crystal  symmetry  case  method  result  measured
Au1 Ni1 Pd4 Sn2  No. 47  lattice fixed to that of Pd4NiCuSn2  r²SCAN  electronic DOS in a window of about ±0.2 eV centered on the Fermi energy 0.380 states/eV per atom  -
MnNi5Fe2  I4/mmm  -1% biaxial strain in the (001) plane  MACE-MPA-0 (machine-learned potential)  volume per atom 11.4 Å³/atom  -
B2 SrO  -  under 5 GPa  r2SCANh  volume per atom 14.3 Å³/atom  SrO (Fm-3m) at ambient pressure: volume 17.19 Å³/atom (298 K, diffraction)
C7 Si4 Ti3  No. 160  (0001)-plane biaxial strain: +1.6%  HLE16  hole conductivity effective mass (directional harmonic mean) 2.926 m_e  -